{"formula": "EuGa2S2Se2", "sg": "Pm", "xc": "PET-OMat-S (machine-learned potential)", "remark": "without LO-TO splitting", "top zone-centre optical mode [1/cm]": 355}
{"formula": "GaIn2Sb3", "sg": "Cc", "xc": "SevenNet-l3i5+D3(BJ) (machine-learned potential)", "remark": "without LO-TO splitting", "top zone-centre optical mode [1/cm]": 198}
{"formula": "zinc-blende SiGe", "sg": "F-43m", "xc": "GGA-PBE", "remark": "without LO-TO splitting", "top zone-centre optical mode [1/cm]": 399, "experimental value": "Si0.5Ge0.5 (diamond-type random alloy, Fd-3m): highest zone-centre phonon = 490 cm⁻¹ (film, 300 K, Raman scattering)"}
{"formula": "SnHgS2", "sg": "P4/mmm", "xc": "vdW-DF-C09", "remark": "without LO-TO splitting", "top zone-centre optical mode [1/cm]": 211}
{"formula": "SnSi7C8", "sg": "P3m1", "case": "-1% uniaxial strain along [0001]", "xc": "GGA-PBEsol", "remark": "without LO-TO splitting", "top zone-centre optical mode [1/cm]": 949}
{"formula": "In2PAs", "sg": "P3m1", "xc": "PET-OMat-S (machine-learned potential)", "remark": "without LO-TO splitting", "top zone-centre optical mode [1/cm]": 286}
{"formula": "PbZnSe2", "sg": "P3m1", "xc": "GGA-PBEsol", "remark": "without LO-TO splitting", "top zone-centre optical mode [1/cm]": 209}
{"formula": "In2CS", "sg": "R3m", "xc": "vdW-DF2", "remark": "without LO-TO splitting", "top zone-centre optical mode [1/cm]": 442}
{"formula": "ordered AlP0.5As0.5", "sg": "P-4m2", "xc": "GGA-PBEsol", "remark": "without LO-TO splitting", "top zone-centre optical mode [1/cm]": 413}
{"formula": "NiAl2", "sg": "P-3m1", "case": "-2.4% uniaxial strain along [0001]", "xc": "EAM (force field)", "remark": "without LO-TO splitting", "top zone-centre optical mode [1/cm]": 349}
{"formula": "K2TaBiO6", "sg": "P4/mmm", "xc": "MACE-MPA-0 (machine-learned potential)", "remark": "without LO-TO splitting", "top zone-centre optical mode [1/cm]": 690}
{"formula": "TaMoSe2Te2", "sg": "P-6m2", "xc": "PBE+D3(BJ)", "remark": "without LO-TO splitting", "top zone-centre optical mode [1/cm]": 328}
{"formula": "ordered Mg0.5Cd0.25Zn0.25Se", "sg": "P4mm", "xc": "RPBE", "remark": "without LO-TO splitting", "top zone-centre optical mode [1/cm]": 221}
{"formula": "ordered CuIn0.5Al0.5O2", "sg": "P-3m1", "case": "under biaxial strain of +1% in the (10-10) plane", "xc": "GGA-PBEsol", "remark": "without LO-TO splitting", "top zone-centre optical mode [1/cm]": 725}
{"formula": "La2O2Se", "sg": "P-3m1", "case": "under biaxial strain of -1% in the (0001) plane", "xc": "PET-OMat-S (machine-learned potential)", "remark": "without LO-TO splitting", "top zone-centre optical mode [1/cm]": 370}
{"formula": "zinc-blende BeS", "sg": "F-43m", "xc": "GGA-PBEsol", "remark": "without LO-TO splitting", "top zone-centre optical mode [1/cm]": 576}
{"formula": "half-Heusler ZrNiSn", "sg": "F-43m", "case": "-2% biaxial strain in the (001) plane", "xc": "LDA", "remark": "without LO-TO splitting", "top zone-centre optical mode [1/cm]": 246}
{"formula": "LiH", "sg": "Fm-3m", "case": "+1.6% [111] uniaxial strain", "xc": "GGA-PBEsol", "remark": "without LO-TO splitting", "top zone-centre optical mode [1/cm]": 615, "experimental value": "unstrained LiH (Fm-3m): highest zone-centre phonon = 592.4 cm⁻¹"}
{"formula": "TaSiC2", "sg": "P63mc", "xc": "PET-MAD-S 1.6 (machine-learned potential)", "remark": "without LO-TO splitting", "top zone-centre optical mode [1/cm]": 780}
{"formula": "HfNbC2", "sg": "P4/mmm", "case": "+0.8% biaxial strain in the (100) plane", "xc": "PET-MAD-S 1.6 (machine-learned potential)", "remark": "without LO-TO splitting", "top zone-centre optical mode [1/cm]": 594}
{"formula": "rock salt TiC", "xc": "GGA-PBE", "remark": "without LO-TO splitting", "top zone-centre optical mode [1/cm]": 513}
{"formula": "SnSSe", "sg": "P2/m", "case": "+2% [001] uniaxial strain", "xc": "PBE+D3(BJ)", "remark": "without LO-TO splitting", "top zone-centre optical mode [1/cm]": 298}
{"formula": "ordered Cd0.5Hg0.5Se", "sg": "R3m", "xc": "Stillinger-Weber (force field)", "remark": "without LO-TO splitting", "top zone-centre optical mode [1/cm]": 249}
{"formula": "Al3P2As", "sg": "Imm2", "xc": "GFN1-xTB (tight binding)", "remark": "without LO-TO splitting", "top zone-centre optical mode [1/cm]": 402}